Computed values

[MACE-MPA-0 (machine-learned potential)] tetragonal Ag8Si (space group I4/mmm, No. 139): volume = 18 Å³/atom
[HSE06 hybrid DFT] tetragonal TaRb2FrTe4 (space group P-42c, No. 112), P222 order with 33% unlike pairs: volume = 47 Å³/atom
[DFT (PBEsol)] cubic SnPtLi (space group F-43m, No. 216): volume = 19 Å³/atom
[mBEEF] orthorhombic Zn6Mn (space group Cmmm, No. 65): magnetic moment per atom = 0.5 μB/atom
[DFT (PBEsol)] monoclinic RhCe2Ge (space group P21/m, No. 11): volume = 22 Å³/atom
[r2SCAN meta-GGA] Cs2CaMn2Te4 (space group C2/m): volume = 37 Å³/atom
[HSE06+D3] N (space group P63/mmc): theoretical minimum direct band gap = 9.332 eV, median photon energy of the optical transitions = 13.95 eV [measured: N2 (Pa-3): optical gap = 8.5 eV (film, 6 K, VUV absorption)]
[DFT (PBEsol)] cubic TiGe (space group P213, No. 198): enthalpy of formation = -0.5 eV/atom
[DFT-LDA] monoclinic Bi4CaSrO8 (space group Cm, No. 8): electron band mass = 0.46 m0
[PET-OMat-S (machine-learned potential)] Cr3Co (space group Pm-3n): shear modulus (VRH average) = 105.2 GPa, E_Hill = 272.6 GPa, elastic tensor component C11 = 415.1 GPa, elastic tensor component C12 = 126.7 GPa, elastic tensor component C44 = 84.96 GPa, Hill-averaged Poisson ratio = 0.296
[HISS] tetragonal GaAlCo2Ta8 (space group P422, No. 89), -1% biaxial strain in the (001) plane: mean density of states in a window of roughly ±0.4 eV centred on EF = 0.510 states/eV per atom, energy relative to the unstrained structure = 4.830 meV/atom, average in-plane normal stress (+ tensile, − compressive) = -4.926 GPa
[SevenNet-l3i5 (machine-learned potential)] LaCoAl4 (space group Cmcm): lowest ω_opt(Γ) (< 0 if imaginary) = 69.03 cm^-1